First-principles data

Crystal	Symmetry	Case	measured	Functional	Remark	Result
Pb2ZrTiO6	P4mm	-	-	GGA-PBE	without LO-TO splitting	highest phonon wavenumber at q = 0 (without LO–TO splitting) 794 cm⁻¹
V3As2Se3	P-62m	-	-	SevenNet-0 (machine-learned potential)	-	ΔHf -0.2 eV per atom
LiF	Fm-3m	+1% biaxial strain in the (001) plane	unstrained LiF (Fm-3m): electronic permittivity = 1.92, refractive index = 1.3921 (at 587.56 nm, 293 K)	RPBE+D3	-	lowest optical phonon frequency at Γ (imaginary shown as negative) 218.7 cm⁻¹; average high-frequency dielectric constant 1.990; directionally averaged long-wavelength refractive index 1.411; optical anisotropy Δn (ne − no) -0.004
Al2AsSb	R3m	-	-	PBE+D3(BJ)	-	elastic modulus C13 31.06 GPa; elastic modulus C33 122.9 GPa; elastic modulus C44 30.78 GPa
Na3VO4	I-42m	+1.6% biaxial strain in the (001) plane	-	r2SCAN0	-	calculated direct band gap 6.704 eV
TiTaSnTe₆	P3m1	under 4 GPa pressure	-	PBE+D3(BJ)	-	calculated band gap Eg 0.0 eV
CeOS	F-43m	-	-	GGA-PBEsol	-	cell volume per atom 18 A^3/atom
Si₃GeSn₂	Imm2	-2% equibiaxial strain in (001)	-	GGA-PBE	-	cell volume per atom 25 A^3/atom
Sb2Te3	R-3m	at 1 GPa	Sb2Te3 (rhombohedral, R-3m) at ambient pressure: highest zone-centre phonon = 165 cm⁻¹ (Raman spectroscopy)	PET-MAD-S 1.6+D3(BJ) (machine-learned potential)	without LO-TO splitting	highest phonon wavenumber at q = 0 (without LO–TO splitting) 182 cm⁻¹
Co₄Al₃Si	R3	under biaxial strain of +1.6% in the (0001) plane, other dimensions fixed	-	r²SCAN	-	density of states within about 0.2 eV of the Fermi energy 0.689 states/eV per atom; electron spin polarization in an energy window around EF -52.14 %; highest spin magnetic moment among all atomic sites 0.863 μ_B
CsKFCl	P4/mmm	-	-	PET-MAD-S 1.6 (machine-learned potential)	-	ΔHf -2.4 eV per atom
Mo4SSeTe6	Pm	+1% uniaxial strain along [010]	-	PBE+D3(BJ)	-	direction-averaged hole mass mh (harmonic mean) 1.233 m0; total energy per atom referenced to zero strain 0.915 meV/atom; σ (uniaxial, tension positive) 1.354 GPa